zinc-blende SnC (space group F-43m) by PBE0 → computed lowest direct band-gap energy E_dir 2.299 eV
AlB5N6 (space group R32, rhombohedral) by PBE+D3(BJ) → average volume per atom 9 Å^3/atom
Ru3NiCuAl3 (space group Amm2, orthorhombic), +1% (001) biaxial strain, out-of-plane dimension fixed by r²SCAN → density of states within about 0.2 eV of the Fermi energy 0.907 states/eV per atom
ordered In0.6Ga0.2Al0.2P (space group Imm2, orthorhombic), under +5.4% shear between [100] and [010] by GGA-PBEsol → hole effective mass mh* harmonically averaged over directions 0.179 m_e, elastic strain energy 5.374 meV/atom, tangential stress 1.373 GPa
MnFe2Co (space group R-3m, rhombohedral), uniaxial [11-20] strain of +1% by GGA-PBE (remark: doubtful) → c-axis lattice parameter 24.43 Å, density ρ 8.491 g/cc, average nearest-neighbor distance ⟨dNN⟩ 2.489 Å, shortest bond length from Co to its first coordination sphere 2.492 Å, maximum distance from Co to its first-shell neighbors 2.519 Å, ⟨ε⊥⟩ -0.257 %
B2 TiPt (space group Pm-3m) by PW91+SOC → average volume per atom 16 Å^3/atom; vs experiment: volume 16.26 Å³/atom (diffraction)
cubic BaTiO3 (space group Pm-3m, cubic) by GGA-PBE (remark: doubtful) → hole effective mass mh* harmonically averaged over directions 1.158 m_e
ordered Ta0.5Nb0.5N (space group P-6, hexagonal), (0001) plane strained biaxially by -1.6% by PET-OMat-S (machine-learned potential) → average volume per atom 11 Å^3/atom
Mn2FeTe3 (space group R-3c, rhombohedral), (0001) plane strained biaxially by -3% by GGA-PBEsol (remark: doubtful) → elastic strain energy 14.14 meV/atom
InBSb2 (space group P3m1, trigonal), (11-20) plane strained biaxially by +0.8% by PBE+D3(BJ) → density of states within about 0.2 eV of the Fermi energy 0.255 states/eV per atom, ⟨vF⟩ 4.844 10⁵ m/s
ordered GeS0.25Te0.75 (space group Pm, monoclinic) by optB88-vdW → average volume per atom 28 Å^3/atom
ordered CuIn0.5Ga0.5O2 (space group P-3m1, trigonal) by DFT-LDA → formation enthalpy -1.5 eV per atom